Computed values

PBEsol+U gives tetragonal Al$_2$YTiO$_6$ (space group I-42m) a conduction-band effective mass of 1.29 m_e.
DFT-r2SCAN predicts that Ru4GeSi3 (space group R3) (-1.2% uniaxial strain along [0001]) has an average transverse strain of 0.286 %.
SCAN gives CuSbTe2 (space group R3m) a density of states within about 0.2 eV of the Fermi energy of 0.407 states/eV per atom and a ⟨v$_F$⟩ of 4.081 10⁵ m/s.
PBE+D3(BJ) gives Mo3ReS8 (space group P-6m2) a V/N of 17.1 Å³ per atom.
MACE-MPA-0 (machine-learned potential) gives Fe6AgNi (space group P-6m2) a V/N of 12.6 Å³ per atom.
DFT-PBE predicts that monoclinic GeSi$_2$O$_6$ (space group C2) (+1.2% uniaxial strain along [100]) (remark: doubtful) has a direction-averaged hole mass m$_h$ (harmonic mean) of 3.485 m_e.
When unstrained TiO2 (I41/amd) is measured, the volume is 11.36 Å³/atom (diffraction). GFN1-xTB (tight binding) gives anatase TiO$_2$ (+0.75% biaxial strain in the (001) plane) a V/N of 10.2 Å³ per atom.
MACE-MPA-0 (machine-learned potential) gives cubic AlAgGe (space group F-43m) a min. optical phonon freq. at Γ (imag. as negative) of 103.7 cm-1.
DFT-PBEsol gives trigonal CuAgBr$_2$ (space group P3m1) a direction-averaged hole mass m$_h$ (harmonic mean) of 0.396 m_e, a Voigt–Reuss–Hill shear modulus of 6.61 GPa, an E$_{Hill}$ of 18.87 GPa, a stiffness matrix element C11 of 47.70 GPa and a stiffness matrix element C12 of 35.31 GPa.
PET-OMAD-S (machine-learned potential) gives TaNbW2 (space group C2/m) (C2/m order with 44% unlike pairs) a V/N of 16.5 Å³ per atom.
DFT-r2SCAN gives tetragonal Zr$_2$MgN$_3$Br (space group P4/mmm) an incompressibility of 148 GPa.
Experiment gives ScLaO3 (Pnma) a volume of 13.31 Å³/atom (diffraction). DFT-PBEsol predicts that trigonal ScLaO$_3$ (space group P3m1) has a V/N of 13.6 Å³ per atom.
MACE-MPA-0 (machine-learned potential) predicts that orthorhombic TiGeSi$_2$O$_8$ (space group Immm) has a min. optical phonon freq. at Γ (imag. as negative) of 150.8 cm-1.
DFT-PBEsol gives In2Ga2P3As (space group Pmm2) a direction-averaged hole mass m$_h$ (harmonic mean) of 0.117 m_e.
DFT-PBEsol predicts that FeCoB (space group Fmmm) (+1.6% biaxial strain in the (100) plane) has a lattice constant a of 4.072 Å, a cell length b of 7.051 Å, a unit-cell parameter c of 7.250 Å, a ρ of 8.015 g cm⁻³, an average nearest-neighbor distance of 2.110 Å and a shortest Co nearest-neighbour distance of 2.131 Å.
DFT-PBEsol predicts that omeiite (OsAs$_2$) (space group Pnnm) (+1.5% biaxial strain in the (010) plane, other dimensions held) has a min. optical phonon freq. at Γ (imag. as negative) of 128.0 cm-1.
DFT-PBE gives Co3NiSi8 (space group Pmmm) (+4.5% uniaxial strain along [100], other dimensions held) an average nearest-neighbor distance of 2.332 Å, a shortest Ni nearest-neighbour distance of 2.375 Å and a maximum distance from Ni to its first-shell neighbors of 2.386 Å.
PBE+D3(BJ) predicts that rhombohedral ZnMgO$_2$ (space group R-3m) has an E$_f$ of -2.07 eV per atom.
DFT-PBEsol predicts that CoAl (space group P63/mmc) has a mean ρ$_0$ × λ over crystal directions of 7.594 10⁻¹⁶ Ω m², a resistivity–mean free path product in the basal plane of 9.892 10⁻¹⁶ Ω m² and a product of resistivity and electron mean free path along the c direction of 5.185 10⁻¹⁶ Ω m².
DFT-PBEsol gives monoclinic LuYSi$_2$O$_7$ (space group C2) a Voigt–Reuss–Hill shear modulus of 62.46 GPa, an E$_{Hill}$ of 164.3 GPa, a ν$_{VRH}$ of 0.316, a longitudinal sound velocity v$_l$ (polycrystalline) of 6.721 km s⁻¹ and a transverse acoustic velocity v$_T$ in polycrystalline form of 3.489 km s⁻¹.
DFT-r2SCAN gives In4Ga2P3As3 (space group Cm) a shortest P nearest-neighbour distance of 2.363 Å and a maximum distance from P to its first-shell neighbors of 2.586 Å.
MACE-MPA-0 (machine-learned potential) gives a two-dimensional structure of GeSb$_2$SeTe$_3$ (+1.2% uniaxial strain in its plane, at right angles to a shortest lattice vector) an elastic strain energy of 0.521 meV/atom and an in-plane uniaxial stress (+ tensile, − compressive) of 0.626 N/m.
DFT-PBEsol predicts that Ba2SbNbO6 (space group P4/mmm) (remark: doubtful: it includes the strain energy of another functional's geometry) has an E$_f$ of -2.47 eV per atom.
DFT-PBE gives tetragonal Pd$_4$RuV$_{10}$ (space group P4$_2$/mnm) a total magnetic moment per atom of 0.00 μB per atom.